Simulation summary

r2SCAN meta-GGA gives hexagonal Pr2ThCo4I (P-6m2) a volume per atom of 22.9 Å³ per atom.

r2SCAN+rVV10 predicts that cubic ordered RbI0.25Cl0.75 (Im-3m) has a volume per atom of 33.1 Å³ per atom.

r2SCAN+rVV10 gives tetragonal TlBi(PO4)2 (I-4) a volume per atom of 11.2 Å³ per atom.

r2SCAN+rVV10 predicts that cubic Yb3PtN (Pm-3m) has a volume per atom of 19.7 Å³ per atom.

r2SCAN meta-GGA predicts that Li2Po (Fm-3m) has a volume per atom of 25.2 Å³ per atom.

r2SCAN meta-GGA predicts that rhombohedral BaMg(CO3)2 (R-3c) has a volume per atom of 12.2 Å³ per atom. Measurements on BaMg(CO3)2 (R32) find a volume of 12.19 Å³/atom (diffraction).

r2SCAN meta-GGA predicts that hexagonal AcGaGe (P63/mmc) has a volume per atom of 25.4 Å³ per atom.

r2SCAN meta-GGA predicts that Pt3Ga5Si (P3m1) has a volume per atom of 17.1 Å³ per atom.

GGA-PBEsol predicts that gudmundite (FeSbS) has a volume per atom of 16.0 Å³ per atom. As measured, FeSbS (P21/c) has a volume of 16.59 Å³/atom (diffraction).

r2SCAN+rVV10 predicts that orthorhombic TlSnCl3 (Pnma) has a volume per atom of 28.0 Å³ per atom.

r2SCAN meta-GGA predicts that trigonal PbBi2O6 (P-31m) has a volume per atom of 16.1 Å³ per atom.

r2SCAN meta-GGA predicts that orthorhombic Pd2PtSn3 (Cmcm) has a volume per atom of 20.2 Å³ per atom.

r2SCAN meta-GGA predicts that tetragonal BaCo2Ge2 (I4/mmm) has a volume per atom of 19.6 Å³ per atom.

r2SCAN meta-GGA predicts that rhombohedral Ba4Ca2Al9 (R-3m) has a volume per atom of 27.3 Å³ per atom.

optB86b-vdW predicts that matlockite-type YOCl has a volume per atom of 16.7 Å³ per atom. In experiments on YOCl (P4/nmm), the volume is 16.75 Å³/atom (diffraction).

r2SCAN meta-GGA gives trigonal Ni2GaSb2 (P-3m1) a volume per atom of 20.4 Å³ per atom.